Simulation summary

Compound  Symmetry  Case  Theory  Remark  Calculated lowest direct bandgap [eV]  expt.
GeTiO₃  No. 99  -  DFT-HSE06  -  4.017  -
ScInGaN₃  No. 44  +2.4% (001) biaxial strain  GW (G0W0 from PBE)  -  2.172  -
thortveitite-type In2Ge2O7  C2/m  -  HSE06@PBE  -  3.779  band gap = 4.43 eV
ordered Ga₀.₂₅Al₀.₇₅N  No. 8  -0.5% (001) biaxial strain  HSE06@PBE  -  4.911  Ga0.25Al0.75N (alloy, wurtzite, P63mc): band gap = 5.25 eV (film, 300 K, deep-UV photoluminescence)
ordered W₀.₅Mo₀.₅O₃  No. 6  under uniaxial strain of +2.4% in the [010] direction  rVV10  -  2.114  -
ordered ZnS₀.₅Se₀.₅  No. 186  -  DFT-r2SCAN  -  1.924  -
PbGeCSi  No. 156  -3.6% (0001) biaxial strain  B3PW91  doubtful: the step to a band edge, which was taken from another method's bands, may not hold here  0.372  -
ordered W₀.₅Mo₀.₅STe  No. 156  -  GW (G0W0 from PBE)  -  1.675  -
BaSi₆N₈  No. 44  -  HSE06@PBE  -  5.006  -
SrGaGeH  No. 156  +2% (101̄0) biaxial strain  GW (G0W0 from LDA)  doubtful: the step to a band edge, which was taken from another method's bands, may not hold here  0.455  -
high quartz (SiO₂)  -  uniaxial strain ∥ [11̄00]: -3.6%, transverse dimensions constant  HSE06@PBE  -  7.673  unstrained SiO2 (P42/mnm): optical gap = 8.75 eV (single crystal, 290 K, optical absorption threshold)
Sr₂LaNbO₆  No. 25  -  PBE0@PBE  -  5.055  -